Simulation summary

With PBE+D4, we obtain for a sheet of In3GaSe3S (space group Cm) (1 layer) (remark: doubtful) an IP of 5.94 eV.

Calculations on a two-dimensional crystal of rhombohedral moly disulfide (2 layers) with HSE06@PBE (remark: doubtful: the step to a band edge, which was taken from another method's bands, may not hold here) yield an IP of 5.53 eV. Measurements on MoS2 (2H monolayer, P63/mmc) find an ionisation energy of 6.02 eV (monolayer, UPS).

Calculations on a Cd₂MgS₄Zn(112̄0) slab (space group P3m1, No. 156) (8.0 Å film) with PW91 yield an IP of 6.20 eV.

With DFT (LDA), we obtain for a two-dimensional crystal of monoclinic indium(II) selenide (3 layers) an IP of 5.64 eV.

Calculations on an Al₂GaSb₃(112̄0) slab (space group P3m1, No. 156) (8.8 Å film) with PBE+D3 yield an IP of 4.75 eV.

With vdW-DF, we obtain for a two-dimensional crystal of Hf₂S₃Se₃Ti (space group Cm, No. 8) (2 layers) (remark: doubtful) an IP of 5.88 eV.

Calculations on the (110) surface of LiZnN (space group F-43m) (5.2 Å film) with HSE06@PBE yield an IP of 4.96 eV.

With RPBE, we obtain for a (0 1 0)-oriented surface of silicon(IV) oxide (SiO₂) (space group Cc, No. 9) (8.8 Å film) an IP of 6.13 eV. Measurements on SiO2 (amorphous) find an ionisation energy of 9.4 eV.

Calculations on a CsCl-type caesium hydride(1 1 0) slab (10.9 Å film) with DFT-r2SCAN yield an IP of 2.99 eV.

With vdW-DF, we obtain for a (1 1 0)-oriented surface of cadmium(II) telluride (CdTe) (6.9 Å film) an IP of 5.20 eV. Experimentally, it has an ionisation energy of 5.8 eV ((110) face).

Calculations on a film with its surfaces parallel to the (110) planes of cadmium(II) selenide (CdSe) (about 13 Å thick, with Te for the outermost Se) with DFT (LDA) yield an IP of 5.47 eV.

Calculations on a zinc-blende GeSi(1 1 0) slab (space group F4̄3m, No. 216) (21.8 Å film, hydrogen-capped) with PBE0@PBE yield an IP of 5.14 eV.

With PBE+D3(BJ), we obtain for a two-dimensional crystal of BiSbTe₃ (space group P2₁/m, No. 11) (2 layers) an IP of 4.80 eV.

With PBE+D4, we obtain for the (10-10) surface of wurtzite GaN (space group P63mc) (11.0 Å film) an IP of 5.64 eV. Experimentally, GaN (P63mc) has an ionisation energy of 7.5 eV (p-type; sum of electron affinity and band gap).

With HSEsol, we obtain for V_Se⁰ (next to 1 Bi and 5 Sb) in a sheet of BiSb₃Se₂Te₄ (20-atom cell) an IP of 4.69 eV.

Calculations on a (001) film of ScN (about 14 Å thick, with Al for the outermost Sc) with DFT-PBE yield an IP of 5.30 eV.

With HSE06@PBE, we obtain for a FH₃Na₄(1 1 0) slab (space group P4/mmm, No. 123) (7.2 Å film) an IP of 5.06 eV.

With HSE06@PBE, we obtain for the (010) surface of Cd3SSeTe (space group Cm) (6.5 Å film) an IP of 6.08 eV.

Calculations on the (100) surface of perovskite BaZrS3 (space group Pnma) (14.2 Å film) with vdW-DF-cx yield an IP of 6.03 eV.

Calculations on a θ-aluminum(III) oxide(1 0 0) slab (11.6 Å film) with PBE0@PBE yield an IP of 8.71 eV.

With HSE06@PBE, we obtain for a Ge₂Si(112̄0) slab (space group P3m1, No. 156) (7.9 Å film, hydrogen-capped) an IP of 4.91 eV.

With HSE06@PBE, we obtain for a Cd₂PbS₃(1 0 0) slab (space group Imm2, No. 44) (8.4 Å film) an IP of 5.55 eV.

Calculations on a (11-20) film of CdS (about 8 Å thick, with Se for the outermost S) with DFT-PBEsol yield an IP of 5.96 eV.

Calculations on a two-dimensional crystal of hafnium nitride iodide (HfNI) (under -2% of biaxial strain in its plane) with DFT-PBEsol yield an IP of 4.72 eV.

Calculations on the (010) surface of marcasite-type FeP2 (space group Pnnm) (8.4 Å film) with LAK (remark: doubtful) yield an IP of 5.38 eV.

Calculations on the (001) surface of rock-salt AgCl (space group Fm-3m) (16.3 Å film) with TPSS yield an IP of 5.42 eV. When AgCl (Fm-3m) is measured, the ionisation energy is 7.55 eV (UPS).

Calculations on a corundum-type dirhodium trioxide(0001) slab (18.7 Å film) with PBEsol0 yield an IP of 6.26 eV.

Calculations on a half-Heusler AuSnY(1 1 0) slab (space group F4̄3m, No. 216) (4.7 Å film) with DFT-r2SCAN yield an IP of 3.88 eV.

Calculations on a BrIIn₂(0 1 0) slab (space group Amm2, No. 38) (11.6 Å film) with DFT-r2SCAN yield an IP of 5.02 eV.

Calculations on a sheet of TiPBr (space group P3m1) (1 layer) with DFT (LDA) (remark: doubtful) yield an IP of 5.69 eV.

With DFT-PBEsol, we obtain for the (110) surface of zircon-type LuPO4 (space group I41/amd) (9.6 Å film) an IP of 7.57 eV.

Calculations on a sheet of 2H-SnS2 (space group P-3m1) (2 layers) with PBE+D3 yield an IP of 6.73 eV. In the lab, SnS2 (P-3m1) shows an ionisation energy of 6.44 eV (single crystal, 300 K, slight surface contamination, possible band bending, XPS).